DFT results

Mg2ScTiIr2Zn2 (P-4m2) | SevenNet-0 (machine-learned potential) (remark: without LO-TO splitting) | top optical phonon: 271 cm-1
RuGeO4 (Cmmm) | BEEF-vdW (remark: without LO-TO splitting) | top optical phonon: 739 cm-1
BaSmFe2O5 (P4/mmm) | SevenNet-0 (machine-learned potential) (remark: without LO-TO splitting) | top optical phonon: 454 cm-1
Co4AgAl5 (P4/mmm) | r²SCAN (remark: without LO-TO splitting) | top optical phonon: 426 cm-1
NbIrCuAl5 (P3m1) | PET-OMat-S (machine-learned potential) (remark: without LO-TO splitting) | top optical phonon: 401 cm-1
AcFeO6Br (P312) | SevenNet-0 (machine-learned potential) (remark: without LO-TO splitting) | top optical phonon: 579 cm-1
Ba5Hf4Te13 (I4/mmm) | MACE-MPA-0 (machine-learned potential) (remark: without LO-TO splitting) | top optical phonon: 171 cm-1
BaFe2Ga5 (Immm) | SevenNet-0 (machine-learned potential) (remark: without LO-TO splitting) | top optical phonon: 322 cm-1
Ba2NiI (P21/m) | PET-OMat-S (machine-learned potential) (remark: without LO-TO splitting) | top optical phonon: 196 cm-1
CrCu2ZnN (P4/mmm) | r²SCAN (remark: doubtful; without LO-TO splitting) | top optical phonon: 568 cm-1
Sr4TiGeO8 (Cmmm) | MACE-MPA-0 (machine-learned potential) (remark: without LO-TO splitting) | top optical phonon: 746 cm-1
ordered Cs0.5Rb0.5CaBi (P4mm) | PET-MAD-S 1.6 (machine-learned potential) (remark: without LO-TO splitting) | top optical phonon: 183 cm-1
KSrAs (P4/nmm) | PET-OMAD-S+D3(BJ) (machine-learned potential) (remark: without LO-TO splitting) | top optical phonon: 170 cm-1
Mg2GeO4 (Imma) | rigid-ion Morse (force field) (remark: without LO-TO splitting) | top optical phonon: 887 cm-1; vs expt.: Mg2GeO4 (Fd-3m): highest zone-centre phonon 777 cm⁻¹ (powder, Raman)
Li7Pt2 (P-31m) | MACE-MPA-0 (machine-learned potential) (remark: without LO-TO splitting) | top optical phonon: 385 cm-1
Sc2Ni6B (Fm-3m) | GGA-PBEsol (remark: without LO-TO splitting) | top optical phonon: 626 cm-1
YPdCd (P-62m) | PET-MAD-S 1.6 (machine-learned potential) (remark: without LO-TO splitting) | top optical phonon: 170 cm-1
Fe5PbAl4 (P4/mmm) | SevenNet-l3i5 (machine-learned potential) (remark: without LO-TO splitting) | top optical phonon: 344 cm-1
Ta8Ge (I4/mmm) | PET-OMat-S (machine-learned potential) (remark: without LO-TO splitting) | top optical phonon: 186 cm-1
AuCuZn2 (Pmmn) | GGA-PBEsol (remark: without LO-TO splitting) | top optical phonon: 205 cm-1
ZrCoGe2 (P4/nmm) | SevenNet-0 (machine-learned potential) (remark: without LO-TO splitting) | top optical phonon: 234 cm-1
InCoS2 (P63/mmc) | MACE-MPA-0 (machine-learned potential) (remark: without LO-TO splitting) | top optical phonon: 285 cm-1
BaBi2 (C2/m) | GGA-PBEsol (remark: without LO-TO splitting) | top optical phonon: 103 cm-1
Ag3GaTe4 (I-42m) | PET-OMat-S (machine-learned potential) (remark: without LO-TO splitting) | top optical phonon: 181 cm-1